{"formula": "cobalt nickel tungsten arsenide (CoNiW₂As₄)", "sg": "P-3m1", "xc": "LDA", "E_f [eV atom⁻¹]": -0.22}
{"formula": "barium zinc silicide (BaZnSi)", "sg": "P-6m2", "xc": "r²SCAN", "density of states N(E) averaged over approximately EF ± 0.2 eV [states/eV per atom]": 0.418, "average electron speed at the Fermi level [10⁵ m/s]": 2.008}
{"formula": "yttrium gallium telluride (YGaTe₃)", "sg": "Cmc2₁", "xc": "r2SCAN+D3(BJ)", "calculated direct band gap [eV]": 0.692}
{"formula": "Ge₂N₂O", "sg": "Cmc2₁", "xc": "HSE06+BSE", "refractive index at 589 nm including excitonic effects": 2.105, "expt.": "Ge2N2O (phase not stated): refractive index 1.8 (film, GeO2 layer nitrided by long ammonia anneal)"}
{"formula": "calcium hexafluoroplumbate(IV) (CaPbF₆)", "sg": "Fm-3m", "case": "under 4 GPa", "xc": "PBEsol", "volume [Å³/atom]": 18.9}
{"formula": "Ga₂Se₂Te", "sg": "I4₁md", "case": "under biaxial strain of +4.5% in the (100) plane", "xc": "MS1", "volume [Å³/atom]": 32.0, "expt.": "unstrained Ga2Se2Te (I41md): volume 28.26 Å³/atom (diffraction)"}
{"formula": "ordered Mg₀.₂₅Zn₀.₇₅O", "sg": "R-3m", "case": "under 2 GPa", "xc": "HSE06", "calculated band gap Eg [eV]": 3.43, "expt.": "Mg0.25Zn0.75O (alloy, P63mc): band gap 3.83 eV (film, optical absorption)"}
{"formula": "hafnium nitride (Hf₄N)", "sg": "Pm-3m", "xc": "PBEsol", "remark": "without LO-TO splitting", "highest Γ-point phonon frequency [cm⁻¹]": 508}
{"formula": "vanadium niobium tungsten carbide (VNbWC₃)", "sg": "I4mm", "case": "+1.5% [100] uniaxial strain", "xc": "PET-MAD-S 1.6 (machine-learned potential)", "total energy per atom referenced to zero strain [meV atom⁻¹]": 2.161, "uniaxial stress (tension positive) [GPa]": 4.507}
{"formula": "lead cadmium tin selenide (PbCdSn₂Se₄)", "sg": "C2/m", "case": "under biaxial strain of +1.5% in the (010) plane", "xc": "PET-OMat-S (machine-learned potential)", "volume [Å³/atom]": 27.9}
{"formula": "CsAgPdO2", "sg": "C2/m", "case": "on the lattice of CsKPdO2", "xc": "PBEsol", "remark": "doubtful", "average Ag-site bond length (4 nearest neighbors) [Å]": 2.696}
{"formula": "RbCl₂F", "sg": "P4/mmm", "case": "ε = +1% along [100], all other strain components zero", "xc": "PBEsol", "minimum optical phonon frequency ω_min at the Γ point (imaginary modes negative) [cm⁻¹]": 48.60}
{"formula": "Ag3In2GaTe6", "sg": "C2", "xc": "AM05", "remark": "doubtful: it includes the strain energy of another functional's geometry", "E_f [eV atom⁻¹]": -0.23}
{"formula": "Sr2Pd3In", "sg": "R-3m", "xc": "HSE06", "minimum optical phonon frequency ω_min at the Γ point (imaginary modes negative) [cm⁻¹]": 57.03}
{"formula": "cobalt iridium silicide (CoIr₂Si₆)", "sg": "P-3m1", "xc": "LDA", "calculated band gap Eg [eV]": 0.00}
{"formula": "lithium sodium tantalum sulfide (Li₂NaTaS₄)", "sg": "P-42m", "case": "under biaxial strain of +1.5% in the (001) plane", "xc": "HSE06", "calculated direct band gap [eV]": 4.319}